DFT results

Calculations on trigonal Ca5Ga12(OH)8S12Cl2 (space group #164) with HSE06+D3 yield a magnetic moment of 0.00 μ_B/atom.
With r²SCAN+rVV10, we obtain for CaPbCdF6 (space group P-3m1) a volume per atom of 14.4 Å3/atom.
Calculations on LiMg14Ni4TcO20 (space group P-1) with r²SCAN+U yield a highest magnetic moment on any atom of 1.65 μ_B, a magnetisation μ_0M of 0.03 T and an energetic preference for ferromagnetism over the lowest-lying alternative ordering of -90 meV per magnetic atom.
With r²SCAN, we obtain for triclinic Na8Au2Te5Cl30 (space group #2) a bulk modulus of 8 GPa.
With r²SCAN, we obtain for tetragonal Ag3SnGe4P6 (space group #121) a calculated density of 5.27 g/cm^3, an energy above the convex hull of competing phases of 32 meV per atom and a cohesive energy (E_coh) of 3.44 eV/atom.
When PtAl (P213) is measured, the band gap is 0 eV (a metal, no gap). Calculations on FeSi-type PtAl with HSE06 yield a calculated band gap of 0.00 eV.
Calculations on the (001) surface plane of tetragonal Ba3Sn2O7 (space group #139) with the study of adsorption in HSE06+D4 (starting from r²SCAN's structures) (remark: at this coverage) yield an energy of adsorption of hydrogen from D4-corrected HSE06 of 0.82 eV.
With r²SCAN+rVV10, we obtain for tetragonal ThOs2P2 (space group #139) a shear modulus of elasticity of 62 GPa and a tensile modulus of 165 GPa.